Simulation summary

rigid-ion Morse (force field) gives trigonal TiO₂ (space group P3₂21, No. 154) a single-crystal elastic constant C44 of 11.75 GPa, a ν (Hill average) of 0.401, an isotropic aggregate V_P of 6.849 km/s, an isotropic aggregate V_S of 2.783 km/s and a Debye temperature from elastic wave velocities of 350.3 K. As measured, TiO2 (phase not stated) has a transverse speed of sound of 5.13 km/s (298 K). As measured, TiO2 (rutile, P42/mnm) has a Poisson's ratio of 0.27, a longitudinal speed of sound of 9.4 km/s (average value) and a Debye temperature of 758 K (single crystal, calorimetric, low-temperature limit, helium range).
DFT-PBEsol gives orthorhombic ScTaV₂Re₂ (space group Imm2, No. 44) (8 GPa) a lattice parameter along the a axis of 5.018 Å, a lattice constant b of 5.106 Å, a cell length c of 7.128 Å, a calculated density of 12.73 g/cc, a mean NN distance of 2.659 Å and a shortest bond length from Re to its first coordination sphere of 2.524 Å.
DFT-PBEsol gives monoclinic Al₂B₃N₅ (space group C2, No. 5) a lattice parameter along the a axis of 8.591 Å, a lattice constant b of 3.959 Å, a cell length c of 6.077 Å, a calculated density of 3.447 g/cc, a mean NN distance of 1.641 Å and an angle between the a and c axes of the conventional cell of 133.2 degrees.
WC gives RuMoN2 (space group R-3m) an average volume per atom of 9.7 Å3/atom.
mBJ predicts that tetragonal SrPbHf₂O₆ (space group P4₂/mcm, No. 132) has a computed E_g of 4.37 eV.
DFT-r2SCAN gives trigonal Ga₂NAs (space group P3m1, No. 156) (biaxially strained by +2.4% in the (0001) plane) a computed E_g of 0.00 eV.
DFT-PBEsol gives orthorhombic LiNbO₃ (space group Pna2₁, No. 33) (biaxially strained by -1.2% in the (001) plane) (remark: doubtful) a hole effective mass (harmonic mean over directions) of 3.106 m0.
DFT-PBEsol predicts that monoclinic Cs₄V₂S₅ (space group Cm, No. 8) (biaxially strained by -0.8% in the (010) plane) has a lattice parameter along the a axis of 11.75 Å, a lattice constant b of 7.883 Å, a cell length c of 9.367 Å, a calculated density of 3.047 g/cc, a mean NN distance of 2.623 Å and a shortest bond length from V to its first coordination sphere of 2.155 Å.
DFT-PBEsol predicts that monoclinic PtNi₃Ge₂Si₂ (space group Pm, No. 6) (under uniaxial strain of +3% in the [001] direction) has a density of states N(E) averaged over approximately E_F ± 0.2 eV of 0.337 states/eV per atom, a strain energy per atom of 4.610 meV per atom and a uniaxial stress (+ tensile, − compressive) of 3.822 GPa.
rev-vdW-DF2 gives tetragonal HgCl₂ (space group P4₂/nmc, No. 137) an average volume per atom of 28.0 Å3/atom. Measurements on HgCl2 (Pnma) find a volume of 27.37 Å³/atom (diffraction).
DFT-r2SCAN gives orthorhombic HfTi₂VO₈ (space group Cmmm, No. 65) a total magnetic moment per atom of 0.08 μB/atom.
r2SCAN+rVV10 predicts that CsCl-type NiAl (+2% strain along the [110] axis, no transverse cell relaxation) has a computed E_g of 0.00 eV. Measurements on unstrained NiAl (CsCl structure, Pm-3m) find a band gap of 0 eV (metallic, no gap).